First-principles data

DFT-PBE predicts that Cd2BeS2Se [P3m1] (remark: doubtful) has a relative permittivity ε_r (electronic contribution, averaged over directions) of 6.412.
DFT (LDA) predicts that 2H-CuAlO2 [P63/mmc] (remark: without LO-TO splitting) has a highest Γ-point phonon frequency of 862 cm^-1. Experimentally, CuAlO2 (delafossite, R-3m) has a highest zone-centre phonon of 767 cm⁻¹ (powder, Raman spectroscopy).